Computed values

formula  symmetry  system  theory  remark  result  observed
In3AlP3As  Aem2  +1% uniaxial strain along [010]  GGA-PBEsol  -  V/N 25 Å^3/atom  -
cubic BaZrO3  -  uniaxial strain ∥ [111]: +1%  RPBE  -  calculated minimum direct energy gap 3.356 eV  unstrained BaZrO3 (cubic perovskite, Pm-3m): smallest direct gap = 5.3 eV (Gamma-Gamma)
rhombohedral RuCo  R-3m, no. 166  keeping the RuIr lattice  optB88-vdW  -  net magnetic moment μ 0.8 μ_B/atom  -
r-BN  R3m, no. 160  -  GFN1-xTB (tight binding)  -  V/N 9 Å^3/atom  BN (F-43m): volume = 5.91 Å³/atom (diffraction)
Sn3CdS4  C2/m  -  rev-vdW-DF2  -  V/N 24 Å^3/atom  -
In2SeS  P-6m2  -  PBE+D3(BJ)  -  orientationally averaged effective hole mass (harmonic average) 0.173 mₑ  -
hexagonal TaSTe  P-6m2, no. 187  -  PBE+D3(BJ)  -  formation energy -0.7 eV per atom  -
TiSi2C3  P3m1  -1.5% biaxial strain in the (0001) plane  PET-OMat-S (machine-learned potential)  -  V/N 11 Å^3/atom  -
PdNi3Ge2Si2  Pm  -  GGA-PBEsol  -  cell parameter a 5.353 Å; lattice parameter b 3.402 Å; lattice parameter c 5.800 Å; theoretical density 7.609 g/cm3; ⟨d_NN⟩ 2.330 Å; conventional-cell β 90.44 degrees  -
cubic TaW3  Pm-3n, no. 223  (110) biaxial strain, ε_∥ = +2%, ε_⊥ = 0  DFT-LDA  -  density of states N(E) averaged over approximately E_F ± 0.2 eV 0.706 states/eV per atom; E_strain 25.53 meV per atom; mean biaxial stress (tension positive) 12.05 GPa  -
Cd2AgIn  F-43m  -  vdW-DF-C09  -  V/N 20 Å^3/atom  -
Fe3Pd5  Pmm2  -  PBE+D2  -  calculated bandgap 0.0 eV  -
Co4GeSi3  R3  -  PW91  doubtful: it includes the strain energy of another functional's geometry  formation energy -0.4 eV per atom  -
monoclinic Li2TaNbO6  C2, no. 5  (100)-plane biaxial strain: +1%  SevenNet-l3i5 (machine-learned potential)  -  E_strain 0.920 meV per atom; mean biaxial stress (tension positive) 1.149 GPa  -
trigonal Sn5SiGe6  P31m, no. 157  (0001)-plane biaxial strain: +1%  PET-OMat-S (machine-learned potential)  -  V/N 29 Å^3/atom  -
NiCdO4  Imma  at 9 GPa  GGA-PBEsol  -  V/N 12 Å^3/atom  -
hexagonal BaReO3  P63mc, no. 186  (0001)-plane biaxial strain: -2%  GGA-PBE  -  density of states N(E) averaged over approximately E_F ± 0.2 eV 0.456 states/eV per atom  -
orthorhombic AlVO2Se2  Cmmm, no. 65  keeping the AlTaO2Se2 lattice  GGA-PBEsol  -  ⟨d_NN⟩ 2.138 Å; V-site bond length averaged over the 4 nearest neighbours 2.076 Å  -
orthorhombic K4HfCO6  Imm2, no. 44  -  r2SCAN meta-GGA  doubtful  orientationally averaged effective hole mass (harmonic average) 7.526 mₑ  -
orthorhombic SiO2  C2221, no. 20  -  r2SCAN meta-GGA  -  V/N 15 Å^3/atom  volume = 15.08 Å³/atom (diffraction)
trigonal ZnSnN2  P3m1, no. 156  keeping the ZnGeN2 lattice  PET-OMat-S (machine-learned potential)  -  min. optical phonon freq. at Γ (imag. as negative) 68.35 cm^-1  -
Al3Zn  Pm-3m  -  AM05  -  density of states N(E) averaged over approximately E_F ± 0.2 eV 0.360 states/eV per atom; average Fermi velocity 14.50 10⁵ m/s  -
TaSiC2  P3m1  -  MACE-MPA-0 (machine-learned potential)  -  C11 273.5 GPa; C12 130.0 GPa; C13 128.7 GPa; C33 309.3 GPa; C44 2.91 GPa  -
SnGeTe2  Cm  +0.75% biaxial strain in the (001) plane  GGA-PBEsol  -  calculated minimum direct energy gap 0.198 eV  -